Simulation summary

orthorhombic RuCrO4 [Cmmm] by r2SCAN+rVV10 (remark: doubtful) => magnetic moment 0.03 μB/atom
CoNiCuAl$_{3}$ [P4mm, No. 99] by DFT (LDA) => magnetic moment 0.04 μB/atom
FePt4Pd [P4/mmm], (110) surface, 3.9 Å film by vdW-DF2 => magnetic moment 0.65 μB/atom
Mn$_{3}$Fe$_{4}$ [I4/mmm, No. 139] by DFT-r2SCAN => magnetic moment 1.77 μB/atom
Sr2CuP2O8 [C2/m], (001) surface, 6.3 Å film by DFT-r2SCAN (remark: not the ground state) => magnetic moment 0.08 μB/atom
GdSi [Pnma] by HISS => magnetic moment 3.72 μB/atom [observed: saturation moment per atom = 3.65 μB (single crystal, in a saturating field, 4.2 K, pulsed-field magnetization up to 40 T)]
Zr$_{6}$FeCo$_{5}$ (010) [Cmmm, No. 65], 20.0-Å-thick slab by r2SCAN+rVV10 => magnetic moment 0.35 μB/atom
SmSF [P4/nmm] by HISS => magnetic moment 1.67 μB/atom
Hf$_{2}$VS$_{4}$Se$_{2}$ [C2/m, No. 12], two-dimensional (2D) nanosheet, 1 ML by rVV10 => magnetic moment 0.12 μB/atom
thortveitite-type Mn$_{2}$As$_{2}$O$_{7}$ by HSE12 (remark: not the ground state) => magnetic moment 0.91 μB/atom
CoPt [P4/nmm] by DFT-PBEsol => magnetic moment 1.05 μB/atom [observed: CoPt (CuAu type, P4/mmm): saturation moment per atom = 1 μB (0 K, ordered state)]
Mn$_{3}$Co$_{2}$ (001) [C2/c, No. 15], 5.8-Å-thick slab by optPBE-vdW (remark: doubtful) => magnetic moment 1.36 μB/atom